DFT results

compound, space group, system, theory, remark, result, experiment
vacancy-ordered double perovskite cesium hexachlorostannate, -, at 4.5 GPa, PET-OMAD-S (machine-learned potential), -, "lattice thermal conductivity (κxx + κyy + κzz)/3 at 300 K 1.341 W/m-K; isotopically pure lattice thermal conductivity κ_pure at 300 K, averaged over x, y and z 1.351 W/m-K", -
rhombohedral potassium niobate, "R3m, no. 160", -0.75% (0001) biaxial strain, PET-MAD-S 1.6+D3(BJ) (machine-learned potential), -, "lattice thermal conductivity (κxx + κyy + κzz)/3 at 300 K 9.120 W/m-K; phonon thermal conductivity perpendicular to the c-axis at 300 K 9.130 W/m-K; lattice thermal conductivity parallel to c (300 K) 9.099 W/m-K; isotopically pure lattice thermal conductivity κ_pure at 300 K, averaged over x, y and z 9.183 W/m-K", "unstrained KNbO3 (orthorhombic, Amm2): thermal conductivity 4 W/(m K)"
PbFCl-type lanthanum fluorosulfide, -, -, PET-MAD-S 1.6 (machine-learned potential), -, "lattice thermal conductivity (κxx + κyy + κzz)/3 at 300 K 4.772 W/m-K; phonon thermal conductivity perpendicular to the c-axis at 300 K 5.095 W/m-K; lattice thermal conductivity parallel to c (300 K) 4.128 W/m-K; isotopically pure lattice thermal conductivity κ_pure at 300 K, averaged over x, y and z 4.779 W/m-K", -
Na2O, Fm-3m, -, PET-OMat-S (machine-learned potential), -, "lattice thermal conductivity (κxx + κyy + κzz)/3 at 300 K 6.787 W/m-K; isotopically pure lattice thermal conductivity κ_pure at 300 K, averaged over x, y and z 6.788 W/m-K", -
Ca2N2Zn, "I4/mmm, no. 139", -0.8% (001) biaxial strain, PET-MAD-S 1.6 (machine-learned potential), -, "lattice thermal conductivity (κxx + κyy + κzz)/3 at 300 K 11.36 W/m-K; phonon thermal conductivity perpendicular to the c-axis at 300 K 11.57 W/m-K; lattice thermal conductivity parallel to c (300 K) 10.94 W/m-K; isotopically pure lattice thermal conductivity κ_pure at 300 K, averaged over x, y and z 11.99 W/m-K", -
cubic barium fluoride, -, -1.5% uniaxial strain parallel to [110], PET-OMAD-S (machine-learned potential), -, "lattice thermal conductivity (κxx + κyy + κzz)/3 at 300 K 5.661 W/m-K; isotopically pure lattice thermal conductivity κ_pure at 300 K, averaged over x, y and z 5.673 W/m-K", "unstrained BaF2 (cubic, Fm-3m): thermal conductivity 11.7 W/(m K) (286 K)"
stishovite (SiO2), P42/mnm, -, PET-MAD-S 1.6 (machine-learned potential), -, "lattice thermal conductivity (κxx + κyy + κzz)/3 at 300 K 74.06 W/m-K; phonon thermal conductivity perpendicular to the c-axis at 300 K 58.71 W/m-K; lattice thermal conductivity parallel to c (300 K) 104.8 W/m-K; isotopically pure lattice thermal conductivity κ_pure at 300 K, averaged over x, y and z 75.58 W/m-K", "thermal conductivity 80 W/(m K) (single crystal, 295 K, time-domain thermoreflectance)"
zinc-blende BeSe, F-43m, -, PBEsol, -, "lattice thermal conductivity (κxx + κyy + κzz)/3 at 300 K 110.7 W/m-K; isotopically pure lattice thermal conductivity κ_pure at 300 K, averaged over x, y and z 270.6 W/m-K", -
CuLi2Sb, "F-43m, no. 216", -2% uniaxial strain parallel to [111], PET-OMat-S (machine-learned potential), -, "lattice thermal conductivity (κxx + κyy + κzz)/3 at 300 K 2.767 W/m-K; phonon thermal conductivity perpendicular to the c-axis at 300 K 2.617 W/m-K; lattice thermal conductivity parallel to c (300 K) 3.066 W/m-K; isotopically pure lattice thermal conductivity κ_pure at 300 K, averaged over x, y and z 2.784 W/m-K", -
cubic boron phosphide, -, -, PBEsol, -, "lattice thermal conductivity (κxx + κyy + κzz)/3 at 300 K 515.5 W/m-K; isotopically pure lattice thermal conductivity κ_pure at 300 K, averaged over x, y and z 576.8 W/m-K", "thermal conductivity 4.6 W/(cm K), or 460 W/(m K) (zincblende)"
sphalerite zinc selenide, -, -, PET-OMAD-S (machine-learned potential), -, "lattice thermal conductivity (κxx + κyy + κzz)/3 at 300 K 18.40 W/m-K; isotopically pure lattice thermal conductivity κ_pure at 300 K, averaged over x, y and z 19.31 W/m-K", "thermal conductivity 18 W/(m K) (300 K, CVD material)"
B3 zinc oxide, -, at 8 GPa, PBEsol, -, "lattice thermal conductivity (κxx + κyy + κzz)/3 at 300 K 42.54 W/m-K; isotopically pure lattice thermal conductivity κ_pure at 300 K, averaged over x, y and z 47.83 W/m-K", "ZnO (wurtzite, P63mc) at ambient pressure: thermal conductivity 0.54 W/(cm K) (approximate value)"
As2CaZn2, "P-3m1, no. 164", -, PET-MAD-S 1.6 (machine-learned potential), -, "lattice thermal conductivity (κxx + κyy + κzz)/3 at 300 K 4.387 W/m-K; phonon thermal conductivity perpendicular to the c-axis at 300 K 4.910 W/m-K; lattice thermal conductivity parallel to c (300 K) 3.341 W/m-K; isotopically pure lattice thermal conductivity κ_pure at 300 K, averaged over x, y and z 4.435 W/m-K", -
zincblende gallium phosphide, "F-43m, no. 216", -, PET-OMAD-S (machine-learned potential), -, "lattice thermal conductivity (κxx + κyy + κzz)/3 at 300 K 95.45 W/m-K; isotopically pure lattice thermal conductivity κ_pure at 300 K, averaged over x, y and z 106.3 W/m-K", "thermal conductivity 77 W/(m K) (300 K, handbook value)"
ZrO2 (zirconia), "P4_2/nmc, no. 137", at 5 GPa, PET-MAD-S 1.6 (machine-learned potential), -, "lattice thermal conductivity (κxx + κyy + κzz)/3 at 300 K 6.591 W/m-K; phonon thermal conductivity perpendicular to the c-axis at 300 K 7.181 W/m-K; lattice thermal conductivity parallel to c (300 K) 5.413 W/m-K; isotopically pure lattice thermal conductivity κ_pure at 300 K, averaged over x, y and z 6.622 W/m-K", "ZrO2 (P42/nmc) at ambient pressure: thermal conductivity 2.3 W/(m K) (TZP ceramic); ZrO2 (tetragonal, P42/nmc) at ambient pressure: thermal conductivity 2.5 W/(m K) (ceramic, 293 K, Y2O3-stabilised (Y-TZP))"
Ga2AlP3, I-4m2, -, PET-OMat-S (machine-learned potential), -, "lattice thermal conductivity (κxx + κyy + κzz)/3 at 300 K 41.14 W/m-K; phonon thermal conductivity perpendicular to the c-axis at 300 K 44.89 W/m-K; isotopically pure lattice thermal conductivity κ_pure at 300 K, averaged over x, y and z 42.29 W/m-K", -
α-N2SZr2, -, at 2 GPa, PET-OMAD-S (machine-learned potential), -, "lattice thermal conductivity (κxx + κyy + κzz)/3 at 300 K 20.94 W/m-K; phonon thermal conductivity perpendicular to the c-axis at 300 K 25.56 W/m-K; lattice thermal conductivity parallel to c (300 K) 11.71 W/m-K; isotopically pure lattice thermal conductivity κ_pure at 300 K, averaged over x, y and z 22.36 W/m-K", -
CaP2Zn2, "P-3m1, no. 164", -3% uniaxial strain parallel to [0001], PET-OMat-S (machine-learned potential), -, "lattice thermal conductivity (κxx + κyy + κzz)/3 at 300 K 5.946 W/m-K; phonon thermal conductivity perpendicular to the c-axis at 300 K 6.367 W/m-K; lattice thermal conductivity parallel to c (300 K) 5.105 W/m-K; isotopically pure lattice thermal conductivity κ_pure at 300 K, averaged over x, y and z 6.128 W/m-K", "unstrained CaP2Zn2 (P-3m1): thermal conductivity 3.3 W/(m K) (295 K, experimental lattice thermal conductivity)"
GePtZr, "F-43m, no. 216", at 3 GPa, PET-OMAD-S (machine-learned potential), -, "lattice thermal conductivity (κxx + κyy + κzz)/3 at 300 K 15.33 W/m-K; isotopically pure lattice thermal conductivity κ_pure at 300 K, averaged over x, y and z 15.92 W/m-K", -
Al2GaP2Sb, "Cm, no. 8", -, PET-OMat-S (machine-learned potential), doubtful, "lattice thermal conductivity (κxx + κyy + κzz)/3 at 300 K 19.71 W/m-K; isotopically pure lattice thermal conductivity κ_pure at 300 K, averaged over x, y and z 20.00 W/m-K", -
cubic aluminum arsenide, -, -, PBEsol, -, "lattice thermal conductivity (κxx + κyy + κzz)/3 at 300 K 73.40 W/m-K; isotopically pure lattice thermal conductivity κ_pure at 300 K, averaged over x, y and z 73.40 W/m-K", thermal conductivity 0.91 W/(cm K)
AlAs2Ga, "P3m1, no. 156", -, PET-OMat-S+D3(BJ) (machine-learned potential), -, "lattice thermal conductivity (κxx + κyy + κzz)/3 at 300 K 35.41 W/m-K; phonon thermal conductivity perpendicular to the c-axis at 300 K 38.00 W/m-K; lattice thermal conductivity parallel to c (300 K) 30.23 W/m-K; isotopically pure lattice thermal conductivity κ_pure at 300 K, averaged over x, y and z 35.91 W/m-K", "Al0.5Ga0.5As (alloy, F-43m): thermal conductivity 11 W/(m K) (alloy)"
KLaS2 (potassium lanthanum sulfide), "R-3m, no. 166", at 1.5 GPa, PET-OMat-S (machine-learned potential), -, "lattice thermal conductivity (κxx + κyy + κzz)/3 at 300 K 4.026 W/m-K; phonon thermal conductivity perpendicular to the c-axis at 300 K 4.850 W/m-K; lattice thermal conductivity parallel to c (300 K) 2.379 W/m-K; isotopically pure lattice thermal conductivity κ_pure at 300 K, averaged over x, y and z 4.049 W/m-K", -
Be2SSe, "P-4m2, no. 115", 2/2 SL, PBEsol, -, "lattice thermal conductivity (κxx + κyy + κzz)/3 at 300 K 68.18 W/m-K; phonon thermal conductivity perpendicular to the c-axis at 300 K 77.77 W/m-K; lattice thermal conductivity parallel to c (300 K) 49.01 W/m-K; isotopically pure lattice thermal conductivity κ_pure at 300 K, averaged over x, y and z 94.50 W/m-K", -